Formula	Symmetry	System	Functional	Remark	Result	experiment
Sr2BiNbO6	Pmm2	-	PBE	-	lattice parameter a 4.021 Å; b lattice parameter 7.937 Å; unit-cell parameter c 5.477 Å; mass density 5.444 g/cc; mean NN distance 2.099 Å	-
H2Cd2SiO5	Imm2	on the lattice of H2Zn2SiO5	HSE06@PBE	-	computed minimum direct band gap 3.874 eV	-
Ti2ScNaO6	P4/mmm	-	PBEsol	-	formation energy from the elements -2.90 eV per atom	-
ZnSiPBi	R3m	-	PBE	-	lattice parameter a 4.062 Å; unit-cell parameter c 21.12 Å; mass density 5.502 g/cc; mean NN distance 2.456 Å; minimum distance from P to its nearest neighbors 2.347 Å; longest center-to-vertex distance in the P coordination polyhedron 2.440 Å	-
PdPt6Li	P4/mmm	-2% uniaxial strain along [001]	PET-OMat-S (machine-learned potential)	-	volume 14.9 A^3/atom	-
Re2W2SSe7	Pm	+3.6% uniaxial strain along [100]	r2SCAN+rVV10	-	density of states N(E) averaged over approximately EF ± 0.4 eV 0.369 states/eV per atom	-
ScLiO2	P41212	-	r2SCAN	-	formation energy from the elements -3.08 eV per atom	-
WTa5N3	Cm	-	r2SCAN	-	minimum distance from N to its nearest neighbors 2.081 Å; longest center-to-vertex distance in the N coordination polyhedron 2.186 Å	-
GaNaO2	P3m1	-	HSE06	-	computed band gap 1.67 eV	-
Zn4HfSiO8	I-4	-	PBE	doubtful	orientationally averaged effective hole mass (harmonic average) 3.468 m0	-
AlB5P6	Cm	-	PET-OMAD-S (machine-learned potential)	-	incompressibility 142 GPa	-
Ru2LaGe2	I4/mmm	-2% biaxial strain in the (110) plane	MACE-MPA-0 (machine-learned potential)	-	energy difference ΔE with respect to the unstrained lattice 12.27 meV per atom; average of the two in-plane principal stresses (tension taken as positive) -5.292 GPa	-
4H-Ag	P63/mmc	-	PET-OMat-S (machine-learned potential)	-	volume 17.8 A^3/atom	volume = 18.04 Å³/atom (diffraction)
PbSi7	Pm	-	PBEsol	-	computed band gap 0.00 eV	-
SnZr2HfO8	Amm2	+1% biaxial strain in the (010) plane, other dimensions held	PBE	-	energy difference ΔE with respect to the unstrained lattice 1.984 meV per atom; average of the two in-plane principal stresses (tension taken as positive) 3.128 GPa	-
NiW	P4/mmm	-1.6% biaxial strain in the (001) plane	rSCAN	-	density of states N(E) averaged over approximately EF ± 0.2 eV 0.907 states/eV per atom; mean Fermi velocity ⟨vF⟩ 4.422 10⁵ m/s; energy difference ΔE with respect to the unstrained lattice 7.122 meV per atom; average of the two in-plane principal stresses (tension taken as positive) -5.482 GPa	-
HgLa	Pm-3m	on the lattice of LaZn	PBEsol	without LO-TO splitting	highest Γ-point phonon frequency 108 1/cm	-
Pd2PtFe9	P4/mmm	+1% biaxial strain in the (001) plane	EAM (force field)	-	volume 12.4 A^3/atom	-
InYF6	P4/mmm	-0.75% biaxial strain in the (110) plane	PBEsol	-	volume 18.9 A^3/atom	-
Zr2HfCo6Si6	C2/m	+3% biaxial strain in the (100) plane	PBE	-	computed band gap 0.00 eV	-
MgSb2O6	P-421m	-	MACE-MPA-0 (machine-learned potential)	-	formation energy from the elements -1.80 eV per atom	MgSb2O6 (bystromite (tetragonal), P42/mnm): formation enthalpy = -1743 kJ/mol, or -2.007 eV/atom (powder, 298.15 K, high-temperature oxide melt solution calorimetry)
PdCo	R-3m	+2.25% uniaxial strain along [0001]	revTPSS	-	computed band gap 0.00 eV	unstrained Pd0.5Co0.5 (alloy): band gap = 0 eV (metallic, no gap)
Ta2SrBa3O9	P63/mmc	-	PBE	doubtful: it includes the strain energy of another functional's geometry	formation energy from the elements -2.98 eV per atom	-
half-Heusler MgAuSn	F-43m	-	PW91	-	formation energy from the elements -0.47 eV per atom	-
Mg4Sb2O9	P-3c1	-	PBEsol	-	computed minimum direct band gap 2.675 eV	-
BaK3Se2I	P4/mmm	on the lattice of K3BaSe2Br	rev-vdW-DF2	without LO-TO splitting	highest Γ-point phonon frequency 166 1/cm	-
vacancy-ordered double perovskite SnRb2Br6	-	+1% biaxial strain in the (110) plane	PBE	without LO-TO splitting	highest Γ-point phonon frequency 200 1/cm	-
WNbSi4	Amm2	-1.2% biaxial strain in the (010) plane	r2SCAN	-	density of states N(E) averaged over approximately EF ± 0.2 eV 0.546 states/eV per atom; average of the two in-plane principal stresses (tension taken as positive) -4.263 GPa	-
Nd2Ni3Si2	P21/c	-	PBE	-	volume 18.0 A^3/atom	-
PbSi3C3Sn	Pmm2	-	PET-OMAD-S (machine-learned potential)	without LO-TO splitting	highest Γ-point phonon frequency 747 1/cm	-
Ni4LuP2	P42/mnm	-	PBE	-	maximum local spin moment 0.000 Bohr magnetons	-
Cu3YBa2O8	P4/mmm	+2% biaxial strain in the (001) plane	r2SCAN	-	perpendicular strain ε⊥ along the (001) normal -1.342 %	-